First-principles data

DFT-PBEsol run on BiSbTe₃, Mn replacing Bi in a sheet, 1 of 4 replaced finished: lattice constant a = 4.235 Å, lattice constant b = 7.325 Å, height between the outermost atoms = 7.488 Å, mean distance from the doped site to its 6 nearest neighbours = 2.784 Å, change in area per atom = -2.252 %
DFT-PBEsol run on LiPSe2 in C2/m finished: lattice constant a = 7.587 Å, lattice constant b = 7.633 Å, lattice constant c = 5.459 Å, density = 4.130 g/cm³, mean distance to the nearest neighbour = 2.386 Å, mean distance from P to its 3 nearest neighbours = 2.353 Å
DFT-PBE run on Ni₄PtFe₅ in P2/m, monoclinic, Cu replacing Ni (next to 8 Fe, 3 Ni and 1 Pt), Cu doping level: 25% finished: lattice constant a = 4.473 Å, lattice constant b = 2.582 Å, lattice constant c = 10.56 Å, mean distance from the doped site to its 12 nearest neighbours = 2.589 Å, change in volume per atom = 1.006 %
DFT-PBEsol run on ordered Sn₀.₅Ge₀.₅ in R3̄m, rhombohedral finished: lattice constant a = 4.320 Å, lattice constant c = 21.18 Å
DFT-PBE run on cesium lithium chromate (CsLiCrO₄) in F4̄3m, cubic finished: lattice constant a = 8.228 Å, density = 3.051 g/cm³, mean distance to the nearest neighbour = 1.944 Å, shortest distance between two atoms = 1.652 Å
DFT-PBEsol run on SnCoCe in P4/nmm, tetragonal, Bi replacing Sn, Bi doping level: 12.5% finished: lattice constant a = 4.432 Å, lattice constant c = 6.647 Å, mean distance from the doped site to its 4 nearest neighbours = 2.744 Å, change in volume per atom = 0.911 %
DFT-r2SCAN run on CuTh₂ in I4/mcm, tetragonal (remark: doubtful: the k-mesh, or the interpolation on it, may be too coarse) finished: lattice constant a = 7.326 Å, lattice constant c = 5.682 Å; vs experiment: a = 7.28 Å (CuAl2 type (C16), X-ray powder diffraction)
DFT-r2SCAN run on tantalum tetratelluride (TaTe₄) in P4/mcc, tetragonal finished: lattice constant a = 6.618 Å, lattice constant c = 6.919 Å, density = 7.577 g/cm³, mean distance to the nearest neighbour = 2.892 Å, shortest distance between two atoms = 2.892 Å; vs experiment: a = 6.51, c = 6.81 Å (powder X-ray diffraction)
DFT (LDA) run on Al₂NP in P3m1, trigonal, C replacing N (site 1 of 3), 1 of 9 replaced finished: lattice constant a = 3.419 Å, lattice constant c = 17.46 Å, mean distance from the doped site to its 4 nearest neighbours = 1.994 Å, change in volume per atom = 0.233 %
DFT-PBE run on Y₂ClF in R3m, rhombohedral finished: lattice constant a = 3.732 Å, lattice constant c = 24.18 Å, density = 3.968 g/cm³, mean distance to the nearest neighbour = 2.577 Å, shortest distance between two atoms = 2.339 Å
DFT-PBE run on PtZrSi₂ in Pmn2₁, orthorhombic finished: lattice constant a = 4.088 Å, lattice constant b = 5.820 Å, lattice constant c = 5.346 Å, density = 8.942 g/cm³, mean distance to the nearest neighbour = 2.593 Å, shortest distance between two atoms = 2.525 Å
DFT-PBEsol run on α-cobalt in P6₃/mmc, hexagonal, substitutional Au, Au doping level: 6.25% finished: lattice constant a = 2.489 Å, lattice constant c = 4.016 Å, mean distance from the doped site to its 12 nearest neighbours = 2.539 Å, change in volume per atom = 4.216 %